DFT results

compound	space group	system	method	volume [A^3/atom]	experiment
Ti5Te4	I4/m	at 2 GPa	PET-OMat-S (machine-learned potential)	21.2	Ti5Te4 (I4/m) at ambient pressure: volume 21.65 Å³/atom (diffraction)
titanium tantalum niobium carbide TiTa2NbC4	No. 12	uniaxial strain ε = +1% along [100]	GGA-PBEsol	10.8	-
niobium vanadium molybdenum oxide NbVMoO8	No. 8	uniaxial strain ε = -1% along [001]	PET-OMat-S (machine-learned potential)	13.9	-
CSi9	No. 8	uniaxial strain ε = -2.4% along [001]	r²SCAN	17.5	-
CeOS	F-43m	-	GGA-PBE	19.0	-
sidorenkite (Na3MnCPO7)	-	uniaxial strain ε = -1% along [001]	MACE-MPA-0 (machine-learned potential)	12.5	unstrained Na3MnCPO7 (P21/m): volume 12.01 Å³/atom (300 K, diffraction)
BeReN2	P63/mmc	-	PET-MAD-S 1.6 (machine-learned potential)	8.2	-
ordered Sn0.625Ge0.375	No. 215	-	GGA-PBEsol	30.2	-
Hf3S4Se2	No. 8	+1% biaxial strain parallel to (010)	PBE+D3(BJ)	22.9	-
KScCo2O6	P4/mmm	-	SevenNet-0 (machine-learned potential)	10.9	-
Zn4P2S	P4/mmm	-	GGA-PBEsol	17.2	-
GaAlNP	No. 156	+2% biaxial strain parallel to (0001)	GGA-PBE	16.2	-
MnPO4	Pnma	-	PBE+U	11.5	-
bismuth ruthenium iron oxide Bi2RuFeO6	No. 12	-	GGA-PBEsol	12.2	-
AgInAsCl	No. 156	-2% biaxial strain parallel to (0001)	r2SCAN+rVV10	27.0	-
zinc tantalum oxide ZnTa2O6	No. 136	uniaxial strain ε = -1.6% along [110]	PET-OMat-S (machine-learned potential)	11.7	unstrained ZnTa2O6 (Pbcn): volume 11.32 Å³/atom (diffraction)
W4S3Se4Te	No. 8	uniaxial strain ε = -0.8% along [010]	PET-OMAD-S+D3(BJ) (machine-learned potential)	18.5	-
SnGe3Br8	P-6m2	-	rev-vdW-DF2	32.7	-
CuAl2-type Mo2B	-	-	MACE-MPA-0 (machine-learned potential)	12.0	volume 12.15 Å³/atom (diffraction)
BaSiO3	No. 38	+2% biaxial strain parallel to (001)	rigid-ion Morse (force field)	13.8	-
Hf2ZrNiSi4	Pm	+2% uniaxial strain along [010]	r²SCAN	16.3	-
ordered Si0.5Ge0.5O2	No. 113	-	AM05	8.7	-
CsCl-type RuSi	-	uniaxial strain ε = -3% along [110]	PET-MAD-S 1.6 (machine-learned potential)	12.2	-
intermetallic VZn3	No. 221	-1.5% biaxial strain parallel to (001)	DFT-LDA	12.7	unstrained VZn3 (Pm-3m): volume 14.24 Å³/atom (diffraction)